DFT results

| crystal | symmetry | system | functional | remark | result | expt. |
|---|---|---|---|---|---|---|
| HfAuAg | P4/nmm | - | r2SCAN | - | unit cell dimension a 3.454 Å; unit cell dimension c 9.399 Å | - |
| cubic PuRu | No. 221 | - | PBEsol | doubtful | unit cell dimension a 3.323 Å; crystallographic density D_x 15.62 g/cm³; mean nearest-neighbour distance 2.878 Å; minimum distance between any two atoms 2.878 Å | a = 3.364 Å (diffraction), density = 14.87 g/cm³ (CsCl type, X-ray density) |
| TaRuPt2 | P4/mmm | - | r2SCAN | - | unit cell dimension a 3.865 Å; unit cell dimension c 4.046 Å | - |
| orthorhombic Al2CuIr | No. 67 | - | r2SCAN | - | unit cell dimension a 5.070 Å; b-axis lattice constant 8.055 Å; unit cell dimension c 5.206 Å | a = 5.065 Å (X-ray powder diffraction, on the paper's own axes) |
| tetragonal InLa2Pd4Zn3 | No. 115 | - | r2SCAN | - | unit cell dimension a 4.370 Å; unit cell dimension c 10.57 Å | - |
| MoSi2-type PdTi2 | No. 139 | Au at the Ti position (Au_Ti), 1 out of 18 | r2SCAN | - | unit cell dimension a 3.088 Å; unit cell dimension c 10.05 Å; average nearest-neighbor distance at the 14-coordinate dopant site 2.967 Å; volume change per atom 0.246 % | - |
| monoclinic PbRb2S4Th | No. 10 | Sr at the Pb position (Sr_Pb), 1 out of 4 | HSE06 | - | unit cell dimension a 7.440 Å; b-axis lattice constant 4.271 Å; unit cell dimension c 8.018 Å; average nearest-neighbor distance at the 6-coordinate dopant site 2.992 Å; volume change per atom 0.237 % | - |
| tetragonal Al2As2Ga3Sb3 | No. 119 | Si at the Ga position (Si_Ga) (next to 4 Sb), 1 out of 9 | r2SCAN | - | unit cell dimension a 4.224 Å; unit cell dimension c 29.81 Å; average nearest-neighbor distance at the 4-coordinate dopant site 2.618 Å; volume change per atom 0.384 % | - |